DFT results

* Ba-Sr-Au compound BaSrAu [P2/m]: MS0 volume per atom 46.9 Å3/atom
* Cu2Sb-type MnAlGe [P4/nmm], +2% biaxial strain in the (110) plane, other dimensions held: PBEsol+DMFT theoretical bandgap 0.00 eV [experimental value: unstrained MnAlGe (P4/nmm): band gap = 0 eV (metallic, no gap)]
* scandium zinc antimonide (ScZn2Sb) [I4/mmm]: r2SCAN meta-GGA near-Fermi-level density of states (DOS, window half-width ≈ 0.2 eV) 0.548 states/eV per atom, avg. Fermi velocity vF 6.220 10⁵ m/s, orientationally averaged unscreened plasma frequency 5.671 eV, ħω_p,ab 5.535 eV, intraband plasma frequency ωp (E ∥ c) 5.935 eV, bulk resistivity × MFP, directional mean 10.73 10⁻¹⁶ Ω m²
* Ga2AlPSb2 [P3m1]: DFT-LDA near-Fermi-level density of states (DOS, window half-width ≈ 0.2 eV) 0.049 states/eV per atom
* barium aluminum selenide (BaAl2Se4) [I422]: HSE06 hybrid DFT theoretical minimum direct band gap 4.180 eV
* calcium tantalum oxide (CaTaO3) [R3c]: r2SCAN meta-GGA formation enthalpy -3.06 eV/atom
* SiCl4 (silicon tetrachloride) [I-42m]: rVV10 (remark: without LO-TO splitting) highest-frequency Γ mode without LO–TO splitting 558 cm^-1
* cesium thallium iodide (CsTl2I3) [P-3m1]: HSE06 hybrid DFT theoretical minimum direct band gap 3.459 eV